How well do first-principles methods describe K2CuCl4·2H2O (P42/mnm)?

Curie-Weiss temperature. Calculations give 3.1 K with r2SCAN+U. Measurements give 1.2 K.

Curie temperature. Calculations give 2.4 K with r2SCAN+U. Measurements give 0.877 K, 0.88 K (ac bridge) and 0.882 K (calorimetry).

Density. Calculations give 2.44 g/cm³ with r²SCAN and 2.52 g/cm³ with r2SCAN+rVV10. Measurements give 2.392 g/cm³, 2.42 g/cm³ (mitscherlichite, specific gravity of mineral), 2.418 g/cm³ (mitscherlichite) and 2.41 g/cm³ (mitscherlichite, artificial material, specific gravity).

Volume. Calculations give 16.17 Å³/atom with r2SCAN+rVV10. Experiment gives 17.06 Å³/atom (diffraction).

Formation energy. Calculations give -1.396 eV/atom with r2SCAN+rVV10. Measurements give -1707.1 kJ/mol for K2CuCl4(H2O)2, or -1.361 eV/atom (formation enthalpy).